DFT results

Li$_{2}$O (I4$_{1}$/amd, #141) by r2SCAN meta-GGA -> formation energy -1.69 eV per atom [measured: Li2O (Fm-3m): formation enthalpy -596 kJ/mol (298 K)]
Ta2MoS4Se2 (P3m1) by vdW-DF3-opt2 -> formation energy -1.03 eV per atom
Rb4RuO4 (C2/m) by DFT (PBEsol) -> formation energy -1.24 eV per atom
Mg2LaSbO6 (R3) by LAK -> formation energy -2.80 eV per atom
Sc6Zn5Si (Cmmm) by PET-MAD-S 1.6 (machine-learned potential) -> formation energy -0.50 eV per atom
MgCd$_{2}$Zn$_{2}$O$_{5}$ (Cm, #8) by AM05 -> formation energy -1.49 eV per atom
Heusler MnNi2Sb (Fm-3m) by PET-OMat-S (machine-learned potential) -> formation energy -0.13 eV per atom
Ga$_{2}$Si$_{2}$O$_{7}$ (C2/m, #12) by HSE06 hybrid DFT (remark: doubtful: it includes the strain energy of another functional's geometry) -> formation energy -2.46 eV per atom
U3Si (Pm-3m) by r²SCAN-L -> formation energy -0.22 eV per atom [measured: U3Si (I4/mcm): formation enthalpy -100 kJ/mol (fluorine bomb calorimetry)]
W$_{4}$IrPt$_{3}$ (Fmm2, #42) by AM05 (remark: doubtful: it includes the strain energy of another functional's geometry) -> formation energy -0.28 eV per atom
LaScP2 (R-3m) by HSE06 hybrid DFT (remark: doubtful: it includes the strain energy of another functional's geometry) -> formation energy -1.67 eV per atom
CuTlTe$_{2}$ (P$\bar{4}$m2, #115) by DFT (PBEsol) -> formation energy -0.07 eV per atom [measured: CuTlTe2 (phase not stated): formation enthalpy -72.6 kJ/mol (298 K, EMF)]
Sn$_{3}$Zn$_{3}$SeTe$_{5}$ (P2/m, #10) by DFT (PBEsol) -> formation energy -0.22 eV per atom
Zr$_{4}$ZnC$_{2}$Bi (P$\bar{6}$m2, #187) by HSE06 hybrid DFT (remark: doubtful: it includes the strain energy of another functional's geometry) -> formation energy -0.71 eV per atom
andalusite (Al$_{2}$SiO$_{5}$) by SCAN (remark: doubtful: it includes the strain energy of another functional's geometry) -> formation energy -3.30 eV per atom [measured: formation enthalpy -2590.3 kJ/mol, or -3.3558 eV/atom (andalusite, 298 K)]
MgTiPt$_{6}$ (P4/mmm, #123) by HSE06 hybrid DFT (remark: doubtful: it includes the strain energy of another functional's geometry) -> formation energy -0.90 eV per atom
Cu$_{2}$SnS$_{3}$ (P$\bar{3}$m1, #164) by PET-MAD-S 1.6 (machine-learned potential) -> formation energy -0.26 eV per atom [measured: Cu2SnS3 (Cc): formation enthalpy -263.8 kJ/mol (powder, measured enthalpy of 2CuS + SnS reaction)]
Pb2NiF6 (P-3m1) by HSE06 hybrid DFT -> formation energy -2.35 eV per atom
InSbO$_{4}$ (Cmmm, #65) by r2SCAN meta-GGA -> formation energy -1.76 eV per atom
Cu$_{2}$CoI$_{4}$ (Fmm2, #42) by DFT (PBEsol) -> formation energy -0.25 eV per atom
Hf3AlC (Cmcm) by PET-OMat-S (machine-learned potential) -> formation energy -0.63 eV per atom
BaNbS$_{3}$ (Pm$\bar{3}$m, #221) by r2SCAN meta-GGA -> formation energy -1.73 eV per atom
Y2ScInN4 (Pmm2) by DFT-LDA (remark: doubtful: it includes the strain energy of another functional's geometry) -> formation energy -1.81 eV per atom
Ba$_{2}$SrAlO (P4/mmm, #123) by LAK -> formation energy -1.21 eV per atom